Computed values

Compound; Symmetry; Case; Functional; Remark; εs; experimental value
strontium gallium tantalate; I4/m, No. 87; -; PBEsol; -; 27.1; Sr(Ga0.5Ta0.5)O3 (alloy, cubic perovskite, Pm-3m): static permittivity 27 (ceramic, at 1 MHz)
F1 H1 Mg1; F-43m, No. 216; -; LDA; -; 10.5; -
B2 cesium iodide; -; -; PBE+D3(BJ); -; 7.5; static permittivity 6.31 (298 K, at 1.6 kHz)
Al5 As2 P3; I-4m2, No. 119; -; PBE; -; 10.9; -
lithium hexafluoroplatinate(IV); P4_2/mnm, No. 136; -; PBEsol; -; 5.9; -
C; Fd-3m; -1.5% biaxial strain in the (001) plane, other dimensions held; PBE+D4; -; 5.8; unstrained C (diamond, Fd-3m): static permittivity 5.5 (298 K)
lanthanum yttrium oxide; P3m1, No. 156; -1.2% [1-100] uniaxial strain; PBE; -; 24.3; LaYO3 (Pnma): static permittivity 29 (film, La2O3 and Y2O3 combined 1:1)
ScGaMgO4; R3m; -; PBEsol; -; 15.1; -
H3 In1 O3; P6_3/m, No. 176; -; PBEsol; -; 6.6; -
wurtzite gallium nitride; P6_3mc, No. 186; -1% [0001] uniaxial strain; PBEsol; -; 10.3; unstrained GaN (hexagonal, P63mc): static permittivity 9 (298 K)
lithium aluminum disulfide; P3m1, No. 156; -; PBEsol; -; 8.2; -
wurtzite H4NF; -; shear strain of +4.5% between the [1-100] and [0001] directions; PBE; -; 4.0; -
wurtzite aluminum phosphide; -; -; r2SCAN; -; 9.6; AlP (F-43m): static permittivity 9.8 (compilation)
rubidium fluoride; Fm-3m, No. 225; -1% [110] uniaxial strain; LDA; -; 6.0; unstrained RbF (NaCl structure, Fm-3m): static permittivity 6.5 (300 K)
lutetium scandate; P3m1, No. 156; -; PBEsol; -; 22.8; -
Al2 As1 Sb1; P-4m2, No. 115; -; PBEsol; doubtful; 13.0; -
beta-sodium disulfide; -; -; PBEsol; doubtful; 7.9; -
I1 P1 Zn2; P3m1, No. 156; -; PBEsol; doubtful; 11.4; -
beta-Zr2N2S; -; -1.5% [1-100] uniaxial strain; r2SCAN; -; 21.7; -
Cd1 Ge2 Mg1 O4; Pm, No. 6; -; PBE; -; 13.5; -
Al1 Ba1 H1 Si1; P3m1, No. 156; -; PBE; doubtful; 19.9; -
Al1 Cd1 In1 O4; R3m, No. 160; -; PBEsol; doubtful; 10.5; -
ferroelectric sodium nitrite; -; +1% [010] uniaxial strain; PBE; -; 5.4; unstrained NaNO2 (Imm2): static permittivity 8 (single crystal, 300 K, largest value)
ZnTe; F-43m; +1.6% biaxial strain in the (001) plane; PBEsol; doubtful; 11.8; unstrained ZnTe (zincblende, F-43m): static permittivity 10.4
1T-hafnium disulfide; P-3m1, No. 164; -; PBE+D3(BJ); -; 30.4; static permittivity 23.1 (CdI2 type, in the basal plane, 298 K, from oscillator fit to reflectance, infrared reflectance)
Hg1 S4 Zn3; P3m1, No. 156; under biaxial strain of +1.5% in the (0001) plane, other dimensions fixed; PBE; doubtful; 12.6; -
15R-SiC; R3m; +1% biaxial strain in the (0001) plane, other dimensions held; PBEsol; -; 10.7; unstrained SiC (15R, R3m): static permittivity 9.7 (in the basal plane)
SnSi2C3; P3m1; -; PBEsol; -; 11.5; -
rutile hafnium oxide; -; +1.2% [100] uniaxial strain; PBEsol; doubtful; 26.3; unstrained HfO2 (phase not stated): static permittivity 24
hexagonal LiO; P63/mmc; -0.5% uniaxial strain along [11-20]; PBEsol; -; 8.9; -
calcium titanate; P4mm, No. 99; -; PBEsol; doubtful: two programs disagree under PBEsol; 43.1; CaTiO3 (Pnma): static permittivity 190 (single crystal, 295 K, dielectric measurement)
octalithium plumbate; R-3, No. 148; -; PBEsol; -; 12.4; -